First-principles data

Cd5S2Se2Te (I-4m2) was studied in PET-OMat-S (machine-learned potential), where its lowest optical-branch frequency at the BZ center (negative for an imaginary mode) equals 31.31 cm-1.
Within GFN1-xTB (tight binding), Ga8P7As (F-43m) (+0.75% biaxial strain in the (111) plane) is found to have an atomic volume of 22.9 Å^3/atom.
VTaC2 (P-6m2, No. 187) (uniaxially strained by +2% along [0001]) was studied in LDA, where its average DOS within approximately ±0.2 eV of the Fermi level equals 0.490 states/eV per atom, its strain energy Es equals 4.188 meV atom⁻¹ and its uniaxial stress (tension positive) equals 6.769 GPa.
Within PW91, IrCu3Al8 (C222) is found to have an average DOS within approximately ±0.4 eV of the Fermi level of 0.369 states/eV per atom.
Within PBE+D3(BJ), SnCdO2 (P4mm, No. 99) (remark: doubtful) is found to have an atomic volume of 17.0 Å^3/atom.
Within PBE, TaSiC2 (P3m1, No. 156) is found to have an atomic volume of 12.4 Å^3/atom.
Within LDA, In3Sc2Y3N8 (Cm, No. 8) is found to have a hole effective mass (harmonic mean over directions) of 0.523 m_0.
Zn3CO (R32, No. 155) was studied in LDA (remark: doubtful: it includes the strain energy of another functional's geometry), where its enthalpy of formation equals -0.18 eV/atom.
ordered In0.75Ga0.25S (P3m1, No. 156) (using the In3GaSe4 cell parameters) was studied in HSE06@PBE, where its calculated Eg^dir equals 1.008 eV.
Al3NiCo (R3m, No. 160) (ε_biax = -1% in the (0001) plane) was studied in PBEsol, where its total magnetic moment per atom equals 0.26 μ_B/atom.
Within revPBE, FeBi2ScO6 (R3, No. 146) is found to have a total magnetic moment per atom of 0.50 μ_B/atom.
Within r2SCAN, rock-salt SrTe (Fm-3m, No. 225) (uniaxially strained by -1% along [111]) is found to have a strain energy Es of 0.675 meV atom⁻¹ and a uniaxial stress (tension positive) of -0.418 GPa.
Ni5Ca (P6/mmm, No. 191) (using the CaZn5 cell parameters) was studied in PBE, where its total magnetic moment per atom equals 0.43 μ_B/atom.
Ga2NP (P-3m1, No. 164) (using the Al2NP cell parameters) was studied in LDA, where its average DOS within approximately ±0.2 eV of the Fermi level equals 0.278 states/eV per atom and its avg. Fermi velocity vF equals 10.73 10⁵ m/s.
Experimentally, Cr2ReO6 (P42/mnm) has a = 4.542, c = 8.917 Å (trirutile). Cr2ReO6 (P42/mnm, No. 136) was studied in PBE+U, where its cell length a equals 4.606 Å and its c-axis length equals 9.165 Å.
Within rev-vdW-DF2, ordered TiS1.25Se0.75 (P3m1, No. 156) (P3m1 ordering, 15% unlike pairs) (remark: doubtful: it includes the strain energy of another functional's geometry) is found to have an enthalpy of formation of -1.21 eV/atom.
Within MACE-MPA-0 (machine-learned potential), La2Ru3Fe3Si4 (P2/m) (-1.5% uniaxial strain along [010]) is found to have a strain energy Es of 1.007 meV atom⁻¹ and a uniaxial stress (tension positive) of -1.244 GPa.
Experiment gives NbC (Fm-3m) a shear modulus of 198 GPa (room-temperature experiment of Brown et al. 1966), a Young's modulus of 580 GPa, a C11 of 620 GPa (rock salt, single crystal) and a C12 of 200 GPa (rock salt, single crystal). Within PBEsol, rock-salt NbC is found to have an average DOS within approximately ±0.2 eV of the Fermi level of 0.361 states/eV per atom, an avg. Fermi velocity vF of 8.204 10⁵ m/s, an isotropic shear modulus μ (Hill approximation) of 213.7 GPa, an isotropic Young's modulus in the Voigt–Reuss–Hill (VRH) scheme of 524.9 GPa, an elastic tensor component C11 of 719.0 GPa and an elastic tensor component C12 of 123.5 GPa.
Within PBE, Co2Pt2SiGe (P-6m2) is found to have a total magnetic moment per atom of 0.38 μ_B/atom.
Within PBEsol, FeY2CaO6 (R-3, No. 148) is found to have a total magnetic moment per atom of 0.20 μ_B/atom.
ordered Zr0.2Ti0.8N (C2/m, No. 12) (uniaxially strained by -1% along [010]) was studied in GFN1-xTB (tight binding), where its atomic volume equals 9.3 Å^3/atom.
Within PET-OMAD-S+D3(BJ) (machine-learned potential), CdRbI3 (P63mc, No. 186) is found to have a lowest optical-branch frequency at the BZ center (negative for an imaginary mode) of -29.35 cm-1.
Within rev-vdW-DF2, LiAuSb (F-43m) is found to have an atomic volume of 22.4 Å^3/atom.
TiSc2SrO6 (Imm2, No. 44) was studied in PBE+U, where its calculated Eg^dir equals 3.218 eV.
Within PBEsol, TaVO5 (P2/m) (at 10 GPa) (remark: doubtful) is found to have an electron effective mass m* of 0.84 m_0.
AuCoAs2S2 (P21, No. 4) (ε_biax = +3% in the (010) plane) was studied in PBE, where its cell length a equals 6.053 Å, its length of lattice vector b equals 5.793 Å, its c-axis length equals 6.142 Å, its volumetric mass density equals 7.245 g/cm³, its average nearest-neighbor distance equals 2.373 Å and its shortest As–neighbor distance in the first coordination shell equals 2.346 Å.
Within PBE+D3(BJ), 1T-TaS2 (P-3m1) is found to have a lowest optical-branch frequency at the BZ center (negative for an imaginary mode) of 228.4 cm-1.
Within r2SCAN, Mg2Cr2MnO8 (Pmn21) is found to have a calculated gap between occupied and unoccupied bands at the sampled k-points (may overestimate the band gap, reported as 0 below 0.1 eV) of 0.00 eV.
CrMoS4 (P-6m2, No. 187) was studied in LDA (remark: without LO-TO splitting), where its ω_max(Γ) equals 510 cm-1.
ordered Hf0.5Ti0.5F4 (P2, No. 3) was studied in PBE+D3(BJ) (remark: doubtful), where its hole effective mass (harmonic mean over directions) equals 5.953 m_0.
Within PBEsol, Co6MgGe6 (P6/mmm, No. 191) is found to have an average DOS within approximately ±0.4 eV of the Fermi level of 0.561 states/eV per atom.
Within MACE-MPA-0 (machine-learned potential), TaLi7S6 (R3, No. 146) is found to have an atomic volume of 17.7 Å^3/atom.